Simulation summary

* HgMnSSe (Cm): DFT (PBEsol) lattice parameter along the a axis 6.991 angstrom, b 4.131 angstrom, lattice constant c 6.749 angstrom, ρ_calc 6.247 g/cc, mean distance to the closest neighbouring atom 2.419 angstrom, lattice parameter β (conventional cell) 91.00 deg
* BaBiBrO2 (I4mm), -1% strain applied along the [110] axis: HSE06@PBE theoretical lowest direct bandgap 3.730 eV
* Ge3NbO8 (P-4m2): MACE-MPA-0 (machine-learned potential) formation enthalpy -1.8 eV per atom
* Cu2NiSn (Fm-3m): DFT (LDA) volume per atom 13 Å³ per atom; vs measured: volume = 13.26 Å³/atom (diffraction)
* Fe2Ni (I4/mmm), I4/mmm before relaxation: MACE-MPA-0 (machine-learned potential) formation enthalpy 0.0 eV per atom
* Co4HfSi4Zr (C2/m): DFT (PBEsol) formation enthalpy -0.9 eV per atom
* GeSSe (P3m1), at the lattice parameters of SnSSe: DFT (LDA) theoretical E_gap 0.0 eV
* NiPd (P-6m2): DFT (PBEsol) bulk elastic modulus 206 GPa
* antifluorite lithium oxide, (111) plane strained biaxially by +0.8%: DFT (PBEsol) lowest zone-center optical phonon frequency (negative if imaginary) 434.8 1/cm, mean electronic dielectric constant ε_∞ 2.959; vs measured: unstrained Li2O (Fm-3m): electronic permittivity = 2.68 (infrared reflectivity)
* Li3Co4O4F3 (I4/mmm): DFT (PBE) volume per atom 9 Å³ per atom
* BaCaAl7Ga (P2): DFT (PBE) minimum first-shell coordination distance d_min of Ca 3.402 angstrom, largest Ca–ligand distance in the first coordination shell 3.616 angstrom
* CHfNNb (R3m), (0001) plane strained biaxially by +3%: DFT (PBEsol) density of electronic states g(E) within roughly 0.2 eV on either side of the Fermi level 0.351 states/eV per atom, average electron speed at the Fermi level 6.544 10⁵ m/s, energy difference ΔE with respect to the unstrained lattice 32.86 meV atom⁻¹, mean in-plane stress (negative in compression) 15.18 GPa
* alpha-quartz silica (P3_121), (0001) plane strained biaxially by +0.75%: PBE+D4 m_e* 0.50 mₑ; vs measured: SiO2 (amorphous): electron mass = 0.5 m_e (film, tunnelling effective mass, thermally grown thin oxide, Fowler-Nordheim tunnelling)
* Ge2SbV (R3m), (0001) plane strained biaxially by +3.6%: DFT (PBEsol) density of electronic states g(E) within roughly 0.2 eV on either side of the Fermi level 0.820 states/eV per atom, average electron speed at the Fermi level 2.315 10⁵ m/s, energy difference ΔE with respect to the unstrained lattice 17.47 meV atom⁻¹, mean in-plane stress (negative in compression) 3.873 GPa
* Ni3Fe (I4/mmm): DFT (PBEsol) magnetization M 1.1 μB/atom; vs measured: Ni3Fe (Pm-3m): saturation moment per atom = 1.183 μB (magnetic induction)
* Mg2Sn (magnesium stannide) (Fm-3m), at the lattice parameters of Mg2Pb: DFT (r2SCAN) (remark: without LO-TO splitting) highest phonon wavenumber at q = 0 (without LO–TO splitting) 215 1/cm; vs measured: unstrained Mg2Sn (antifluorite, Fm-3m): highest zone-centre phonon = 221 cm⁻¹ (ceramic, 300 K, Raman spectroscopy)